DFT results

## ZnSc2Sb4 (P-4m2)
DFT (r2SCAN) results
volume: 24 Å³ per atom

## beta-FeBiO3
mBEEF results
remark: not the ground state
net moment: 1.0 μB per atom
experiment: FeBiO3 (perovskite): saturation moment per atom 0.01 μB (in a saturating field, 5 K, weak ferromagnetism of canted antiferromagnet, epitaxial film, SQUID magnetometry)

## infinite-layer CuCaO2, +5.4% shear strain between [001] and [100]
DFT (PBEsol) results
density of states within about 0.2 eV of the Fermi level: 0.178 states/eV per atom
mean Fermi velocity: 6.613 10⁵ m/s
energy relative to the unstrained cell: 4.211 meV/atom
shear stress: 2.175 GPa

## C6F4I2 (P21/c), -1% biaxial strain in the (001) plane
HSE06+D3 results
volume: 19 Å³ per atom
experiment: unstrained C6F4I2 (P21/c): volume 17.39 Å³/atom (180 K, diffraction)

## Ni2CuSn (Fm-3m), +0.75% uniaxial strain along [001]
DFT (r2SCAN) results
density: 9.582 g/cm³
mean distance to the nearest neighbour: 2.565 Å
shortest distance from Cu to its first shell of neighbours: 2.565 Å
longest distance from Cu to its first shell of neighbours: 2.565 Å
mean transverse strain: -0.365 %

## Ti4CrN4 (I4/m), +2.4% biaxial strain in the (001) plane
HISS results
remark: doubtful
energy relative to the unstrained cell: 15.67 meV/atom
mean in-plane stress, positive in tension: 9.818 GPa

## B2S2O9 (C2), at 3 GPa
rev-vdW-DF2 results
hole mass (harmonic mean over directions): 2.429 m_e

## Y2Si2O7 (Fd-3m), +1% uniaxial strain along [110]
PET-MAD-S 1.6 (machine-learned potential) results
volume: 10 Å³ per atom
experiment: unstrained Y2Si2O7 (C2/m): volume 12.91 Å³/atom (100 K, diffraction)

## Ni7FeB4 (Cmm2), +4.5% shear strain between [001] and [010]
DFT (LDA) results
density of states within about 0.4 eV of the Fermi level: 0.696 states/eV per atom
spin polarisation near the Fermi level: -13.54 %
largest spin moment on one atom: 1.891 μB

## Be4HgS5 (I-4)
DFT (PBEsol) results
energy of formation: -0.9 eV per atom

## SnHf2O (Cc)
DFT (LDA) results
energy of formation: -1.6 eV per atom

## C5H12S4 (I-4)
rVV10 results
remark: doubtful
hole mass (harmonic mean over directions): 3.181 m_e